Simulation summary

crystal	space group	case	functional	result	expt.
TiSi₁₁N₁₆	Pm	-	hybrid DFT (HSE06)	energy above the convex hull of competing phases 40 meV per atom	-
Mn₅Si	C2/m	(310)-oriented surface	DFT (r2SCAN)	specific surface energy 1.64 J/m²	-
Sr4BiO7	P21	-	hybrid DFT (HSE06)	theoretical energy gap 2.41 eV	-
Tl2Te	P-3m1	(0001) surface	r²SCAN+rVV10	ionization energy 3.37 eV	-
Ge3N4	R3c	-	DFT (r2SCAN)	net magnetization 0.00 μB per atom	-
Mg4Mn4Fe3H22	P-43m	-	DFT (r2SCAN)	net magnetization 0.00 μB per atom	-
Cs₃Li₂MgPSeS	P2₁/m	-	rev-vdW-DF2	volumetric mass density 3.87 g/cc; energy above the convex hull of competing phases 32 meV per atom	-
Sc₂SiTe	Cmcm	-	DFT (r2SCAN)	formation energy -1.09 eV per atom	-
Ir₃AlSi₃	P4₁	(102)-oriented surface	DFT (PBEsol)	specific surface energy 2.06 J/m²	-
HfGe	Cmcm	(111)-oriented surface	DFT (r2SCAN)	E_vac − EF 4.18 eV	-
Al₃₅NbN₃₆	P3m1	-	hybrid DFT (HSE06)	theoretical energy gap 2.26 eV	-
CuPSe	Pbcn	-	DFT (r2SCAN)	volumetric mass density 4.97 g/cc; energy above the convex hull of competing phases -11 meV per atom; cohesive energy per atom 3.48 eV per atom	-
PbBiVO5	C2/m	-	DFT (r2SCAN)	formation energy -1.94 eV per atom	-
Sr2NBr	R-3m	-	DFT (r2SCAN)	incompressibility 50 GPa	-
La₃YS₆	C2/m	-	DFT (r2SCAN)	shear modulus μ 24 GPa; tensile modulus 60 GPa	-
CaCr₂O₄	Cmcm	-	hybrid DFT (HSE06)	maximum on-site magnetic moment 2.39 μB; magnetisation μ0M 0.00 T; energy change from FM to the most stable non-FM ordering -33 meV per magnetic atom	CaCr2O4 (Pnma): ordered moment = 2.88 μB (for Cr, 1.5 K, neutron powder diffraction)
YNb2Al4	I4/mmm	-	DFT (r2SCAN)	volumetric mass density 4.90 g/cc; cohesive energy per atom 4.96 eV per atom; density of states at the Fermi level 0.436 per eV per atom	-
CoGaSn	R-3m	-	DFT (r2SCAN)	shear modulus μ 38 GPa; tensile modulus 103 GPa	-
CaFe2Al8Si2	Cmcm	-	DFT (r2SCAN)	shear modulus μ 85 GPa; tensile modulus 205 GPa	-
NaMg2AlB4	P63/mmc	-	DFT (r2SCAN)	net magnetization 0.00 μB per atom	-
TaIr₇	P4/mmm	ISPIN = 1	DFT (r2SCAN)	V/N 14.5 A^3/atom	-
Ti₂BN	Cmcm	-	DFT (r2SCAN)	shear modulus μ 188 GPa; tensile modulus 450 GPa	-
CuCo₂O₃(OH)	P2₁/m	-	DFT (r2SCAN)	theoretical smallest valence-to-conduction band separation at the same k-point 1.30 eV	-
Li₂CuAlSiS₅	C222₁	-	hybrid DFT (HSE06)	theoretical energy gap 2.91 eV	-